With DFT (PBEsol), we obtain for MnPd8 [I4/mmm, no. 139] (AFM, alternating (110) planes) a cell volume per atom of 14.4 Å³/atom. With HSE06 hybrid DFT, we obtain for Cs2USe4 [I4/mmm, no. 139] a cell volume per atom of 37.9 Å³/atom. With PET-OMAD-S+D3(BJ) (machine-learned potential), we obtain for AlAsSiS [P3m1, no. 156] (under biaxial strain of -0.5% in the (0001) plane) (remark: doubtful: it relaxed to a cell whose proportions differ from the given one's by over 8%) a cell volume per atom of 20.5 Å³/atom. Calculations on D019 MoIr3 (+3% uniaxial deformation along [1-100]) with DFT (PBEsol) yield a cell volume per atom of 14.5 Å³/atom. Experiment gives unstrained MoIr3 (P63/mmc) a volume of 14.29 Å³/atom (diffraction).